r2SCAN predicts that Ge on the Al site (Ge_Al) in ScFe2Al4 (I4/mmm) (on 1 of 16 sublattice sites) has a cell length a of 6.433 Å, a unit cell dimension c of 5.004 Å, an average nearest-neighbor distance at the 9-coordinate dopant site of 2.636 Å and a relative variation of the volume per atom of -0.200 %.
LDA predicts that PtPd4Ni4 (I4/mmm) has a density of states within about 0.4 eV of the Fermi energy of 1.567 states/eV per atom, a spin polarization ratio near the Fermi energy of -49.29 % and a highest spin magnetic moment among all atomic sites of 0.771 μB.
rigid-ion Morse (force field) gives strontium stannate (R-3c) a cell volume per atom of 13.4 Å3/atom. In experiments on SrSnO3 (Pnma), the volume is 13.07 Å³/atom (diffraction).
PBEsol predicts that the RbTiSe2(001) surface (C2/c) (11.0 Å slab) has a net spin moment of 0.25 μ_B/atom.
r2SCAN gives Nb on the Ge site (Nb_Ge) in germanium diselenide (I-42d) (on 1 of 10 sublattice sites) a M_tot per cell of 1 μB and a highest spin magnetic moment among all atomic sites of 0.577 μB.
MACE-MPA-0 (machine-learned potential) predicts that the cesium magnesium bromide(10-10) surface (P63/mmc) (6.5 Å slab) has a specific surface energy of 0.09 J m-2.
r2SCAN+D3(BJ)-ATM gives As2O3 (P21) a heat of formation of -1.28 eV atom⁻¹. In experiments on As2O3 (phase not stated), the formation enthalpy is -653.6 kJ/mol, or -1.355 eV/atom (298 K).
HSE06 predicts that the (11-20) surface of Mg2Cd3SSe4 (R3m) (8.4 Å film) has a theoretical min. direct gap of 2.756 eV.
SevenNet-0 (machine-learned potential) predicts that Ga3Fe5N (I4mm) has a maximum zone-centre vibrational frequency of the computational cell of 441.8 1/cm.
HSE06 gives the Na5InO4(100) surface (Pmmn) (11.0 Å slab) an E_vac − E_CBM of 2.03 eV.
r2SCAN+rVV10 predicts that a sheet of AuCoF6 (P-1) (1 layer) has a cleavage energy Ecl of 0.40 J m-2.
MACE-MPA-0 (machine-learned potential) gives Fe2Ni5 (R-3m) (remark: without LO-TO splitting) a highest optical phonon frequency at Γ of 279 1/cm.
HSEsol predicts that the HfIrGe(100) surface (Pnma) (6.5 Å slab) has a theoretical band-gap energy of 0.00 eV. Measurements on bulk HfIrGe (Pnma) find a band gap of 0 eV (a metal, no gap).
HSEsol gives HfTa5W6 (C2/m) a density of states within about 0.4 eV of the Fermi energy of 0.742 states/eV per atom.
v2-sregTM gives Mn on the Co site (Mn_Co) (site 1 of 2) in Co4NiSi10 (I4/mmm) (doped with 12.5% manganese) a density of states within about 0.4 eV of the Fermi energy of 0.333 states/eV per atom and a spin polarization ratio near the Fermi energy of -13.10 %.
HISS predicts that a (010)-oriented film of PtCoGe (thickness t ≈ 9 Å (ordered-cell indices), Ir substitution at the outermost Co sites) has a WF of 5.13 eV.
r2SCAN predicts that Ta2NbWSi8 (P2/m) has a cell length a of 6.536 Å, a lattice parameter b of 3.244 Å and a unit cell dimension c of 8.698 Å.
r2SCAN+rVV10 predicts that the (100) surface of TaCo2Al5 (I4/mmm) (3.9 Å film) has a specific surface energy of 2.40 J m-2.
r2SCAN+rVV10 gives Hg on the In site (Hg_In) in Ni3AuInBi (P3m1) (on 1 of 6 sublattice sites) a density of states within about 0.4 eV of the Fermi energy of 0.553 states/eV per atom.
LDA predicts that Hf4MoPd (P4/mmm) (remark: doubtful: it includes the strain energy of another functional's geometry) has a heat of formation of -0.23 eV atom⁻¹.
r2SCAN gives Sb on the S site (Sb_S) (site 1 of 2) in Cu2Ga2S3Te (C2) (on 1 of 12 sublattice sites) a cell length a of 12.35 Å, a lattice parameter b of 5.491 Å, a unit cell dimension c of 5.533 Å, an average nearest-neighbor distance at the 4-coordinate dopant site of 2.540 Å and a relative variation of the volume per atom of 2.364 %.
r2SCAN+D4 predicts that SrTl2O2 (R-3m) has a theoretical min. direct gap of 2.089 eV.
r2SCAN+rVV10 predicts that VSnO4 (Cmmm) has a highest spin magnetic moment among all atomic sites of 0.879 μB.
HISS predicts that the (110) surface of Sr2CaIn2As4 (C2/m) (8.1 Å film) has an ionization potential of 4.60 eV.
HISS+SOC predicts that the (010) surface of Ag2SiTe3 (Cc) (6.6 Å film) (remark: doubtful: it includes the strain energy of another functional's geometry) has a specific surface energy of 0.34 J m-2.
HSE06 predicts that Ba2SnSiGe2 (Pc) has a theoretical band-gap energy of 0.00 eV.
LDA gives vanadium on the Sn site in zeta′-Au5Sn (on 1 of 4 sublattice sites) (remark: doubtful: the run may have ended in a false, metastable or unconverged electronic or spin state) a density of states within about 0.4 eV of the Fermi energy of 0.507 states/eV per atom, a M_tot per cell of 0.002 μB and a highest spin magnetic moment among all atomic sites of 0.001 μB.
r2SCAN predicts that a neutral Pt-on-Sc antisite defect (Pt_Sc) (site 2 of 2) in Sc3HfPt12 (P4/mmm) (32-atom supercell, referenced to the pure elements) has an energy of formation of 4.97 eV.
HISS predicts that the (110) surface of Pd2AuBi (Fm-3m) (9.3 Å film) (remark: doubtful) has a density of states within about 0.2 eV of the Fermi energy of 0.343 states/eV per atom.
PBEsol gives a neutral Ba vacancy (V_Ba) in ordered Ba0.5Sr0.125Ca0.375 (P4/mmm) (simulation box of 32 atoms) a density of states within about 0.4 eV of the Fermi energy of 1.563 states/eV per atom.
HSE06 gives LaCo2Ga5 (Immm) (remark: doubtful: it includes the strain energy of another functional's geometry) a heat of formation of -0.34 eV atom⁻¹.
LDA predicts that a neutral Ni-on-Al antisite defect (Ni_Al) in NiAgAl2 (P4/mmm) (32-atom supercell, referenced to the pure elements) (remark: doubtful: it includes the strain energy of another functional's geometry) has an energy of formation of 0.42 eV.